First-principles data

MACE-MPA-0 (machine-learned potential) predicts that O at the N position (O_N) (next to 6 Ti) in Ti2NbN3 (P-3m1, no. 164) (1 of 12 replaced) has a substitution energy of -1.69 eV.
LDA predicts that Bi substituting for Sn (site 2 of 3) in Sn3S2Se4 (P3m1) (1 in 12) (remark: doubtful: it includes the strain energy of another functional's geometry) has a substitution energy of 0.97 eV.
PBE gives a neutral vacant Si site (Va_Si) (site 5 of 5) in Si5C3Ge2 (Cm, no. 8) (30-atom host supercell) a maximum atomic displacement in the host lattice of 1.830 angstrom.
PBE+D3 gives the (100) surface of Ga5As4Sb (Imm2) (8.2 Å film) a CBM depth below vacuum of 3.91 eV.
PBEsol predicts that Cs4Hg2TeS3 (Pm, no. 6) has a formation energy per atom of -0.86 eV per atom.
As measured, bulk Bi2Se2Te (alloy, R-3m) has a band gap of 0.25 eV (ARPES at 10-80 K). PBEsol+D3 predicts that a freestanding sheet of skippenite (Bi2Se2Te) (number of layers: 1) has a theoretical electronic band gap of 1.09 eV.
r2SCAN predicts that YBiCl6 (P4/mmm, no. 123) has a mixing energy relative to BiCl3 and YCl3 in the Pm-3m structure of 12.3 meV atom⁻¹.
PBEsol+D3 predicts that Sb at the Cd position (Sb_Cd) in CdInAlO4 (Imma, no. 74) (1 of 4 replaced) has a substitution energy of 2.01 eV.
PBEsol gives Ga3Al3P4Sb2 (Pmm2, no. 25) a formation energy per atom of -0.32 eV per atom.
When undoped LiBaF3 (Pm-3m) is measured, the optical gap is 10.08 eV (single crystal, VUV absorption edge). MS2 predicts that Co at the Li position (Co_Li) in LiBaF3 (Pm-3m, no. 221) (1 of 8 replaced) has a theoretical maximum gap around the Fermi energy of 5.061 eV and a theoretical E_LUMO − E_HOMO of 1.179 eV.
r2SCAN predicts that In5GaSbAs5 (Cm, no. 8) has a crystallographic density Dx of 5.527 g/cm³, a ⟨dNN⟩ of 2.601 angstrom, a unit-cell edge length a of 18.81 angstrom, a b of 4.320 angstrom, a c-axis length of 8.665 angstrom and a lattice angle β of the conventional cell of 103.3 degrees.
PBE predicts that a RuRhAl2(110) slab (P4/mmm, no. 123) (4.2 Å thick layer) has a work function of 4.73 eV.
PBE predicts that YLuSi2O7 (C2) has a theoretical electronic band gap of 4.75 eV.
PET-MAD-S 1.6 (machine-learned potential) gives ordered Mg0.5Zn0.5Te (P3m1, no. 156) a volume per atom of 31.1 Å³/atom.
PBE predicts that Sb at the Zr position (Sb_Zr) in BaZrO3 (I4/mcm, no. 140) (1 of 6 replaced) has a unit-cell edge length a of 5.978 angstrom, a c-axis length of 8.496 angstrom, a mean distance between the dopant and its 6 nearest neighbours of 2.160 angstrom and a per-atom volume change ΔV/V0 of 0.623 %.
r²SCAN+rVV10 gives GeBi2Se2Te2 (R3m, no. 160) (remark: doubtful: the gap is so narrow that the bands may be inverted) a direction-averaged hole mass mh (harmonic mean) of 0.150 m₀.